Simulation summary

[PBE] Pd7Rh6Fe13 (space group R-3): largest spin moment on one atom = 3.130 μB
[PBE] TaHfSe4, 2D sheet, +1% uniaxial strain in its plane, at right angles to a shortest lattice vector: work function = 4.83 eV
[LAK] rutile SnO2, +0.5% biaxial strain in the (001) plane: mean electron mass = 0.21 electron masses [experiment: unstrained SnO2 (rutile, P42/mnm): electron mass 0.24 m_e]
[PBEsol] Nb4TaCrN6 (space group P3m1): calculated band gap = 0.00 eV
[LDA] Ag (space group Cmcm): calculated band gap = 0.00 eV [experiment: Ag (Fm-3m): band gap 0 eV (a metal, no gap)]
[HSE06@PBE] Zn2SnSiO6 (space group R3): calculated band gap = 4.19 eV
[PBE] PbInSi (space group P6_3/mmc), at 1 GPa: volume = 24.7 Å³ per atom
[PBEsol] cubic perovskite PbCsBr3: lattice constant a = 5.878 Å, density = 4.741 g/cm³, mean distance to the nearest neighbour = 3.182 Å, shortest distance from Cs to its first shell of neighbours = 4.156 Å, longest distance from Cs to its first shell of neighbours = 4.156 Å [experiment: a = 5.874 Å (cubic perovskite); PbCsBr3 (orthorhombic, Pnma): density 4.87 g/cm³ (300 K)]